{"formula": "Na₈PdBi₇Sb₂", "sg": "Pm", "case": "wavelength: 633, thickness: 10", "xc": "r2SCAN+rVV10", "CIELAB a*": 1, "b* component in CIE L*a*b* color space": 2, "chroma in the L*a*b* color space": 2, "solar absorption efficiency of a flat surface [%]": 32, "luminous transmittance in daylight (10 nm film) [%]": 60, "photon-energy span of the hyperbolic band [eV]": 1.70}
{"formula": "silver astatide (AgAt)", "sg": "Fm3̄m", "xc": "HSE06", "calculated lowest direct bandgap [eV]": 2.02}
{"formula": "CuCd2I5", "sg": "Cmcm", "xc": "r2SCAN+rVV10", "electron effective mass [m_0]": 0.73}
{"formula": "KBr₂Cl", "sg": "Pnma", "xc": "r2SCAN+rVV10", "crystallographic density Dx [g/cm³]": 3.24, "decomposition energy (negative if stable) [meV/atom]": 21, "atomisation energy per atom [eV atom⁻¹]": 2.44}
{"formula": "TiPN₃", "sg": "Amm2", "xc": "r2SCAN", "crystallographic density Dx [g/cm³]": 3.15, "atomisation energy per atom [eV atom⁻¹]": 5.46}
{"formula": "Mg₂Pt₂SnSb", "sg": "R3m", "xc": "r2SCAN", "E_form [eV atom⁻¹]": -0.76}
{"formula": "Sr(IO3)2", "sg": "P21", "xc": "r2SCAN", "remark": "without LO-TO splitting", "highest Γ-point phonon frequency [1/cm]": 833}
{"formula": "aluminum orthotantalate (AlTaO₄)", "sg": "C2/m", "case": "temperature: 300", "xc": "Boltzmann equation in PET-MAD, on a structure that the potential relaxed and DFT didn't", "average lattice thermal conductivity at room temperature from the Boltzmann transport equation with a machine-learned potential [W m⁻¹ K⁻¹]": 16.00, "lattice thermal conductivity (LTC) along the highest-LTC direction, MLFF-based BTE, 300 K [W m⁻¹ K⁻¹]": 21.63, "smallest principal value of the MLIP-based BTE lattice thermal conductivity tensor at room temperature [W m⁻¹ K⁻¹]": 12.91, "ratio of largest to smallest principal lattice thermal conductivity at room temperature from the phonon Boltzmann equation with a machine-learnt potential": 1.68, "average isotopically pure lattice thermal conductivity at room temperature (BTE, machine-learning potential) [W m⁻¹ K⁻¹]": 16.01, "MLIP-BTE average phonon linewidth normalized by frequency at room temperature [%]": 1.5, "lab value": "thermal conductivity 3.9 W/(m K) (polycrystal, 94.5% dense, 298 K, laser flash with DSC heat capacity)"}
{"formula": "GaB₂N₂", "sg": "P3̄m1", "xc": "r2SCAN+rVV10", "E_form [eV atom⁻¹]": -1.02}
{"formula": "Ti₃Co₃B₂P", "sg": "P6̄2m", "xc": "r2SCAN", "E_form [eV atom⁻¹]": -0.76}
{"formula": "HfNb₃GaC₃", "sg": "P3m1", "xc": "r2SCAN", "E_form [eV atom⁻¹]": -0.72}
{"formula": "YInSe₂", "sg": "R3̄m", "xc": "HSE06", "calculated lowest direct bandgap [eV]": 2.06}